First-principles data

Task: estimate the HSE06+D3 result for KTiO(AsO4) (Pna21).
Answer: lattice constant a 13.009 Å, lattice constant b 6.520 Å and lattice constant c 10.663 Å
When KTiO(AsO4) (Pna21) is measured, a = 13.103, b = 6.558, c = 10.746 Å (293 K, diffraction, on the paper's own axes).

Task: estimate the B3LYP result for EuCdGeSe4 (#40) (remark: in its own antiferromagnetic order).
Answer: magnetic moment 0.00 μB/atom

Task: estimate the r²SCAN result for potassium gadolinium fluoride (K3GdF6) (#14).
Answer: cohesive energy 4.71 eV per atom

Q: What does RPBE give for tetragonal KN3 (I4/mcm)?
A: The volume is 19.5 Å³/atom.
Measurements on it find a volume of 16.62 Å³/atom (diffraction).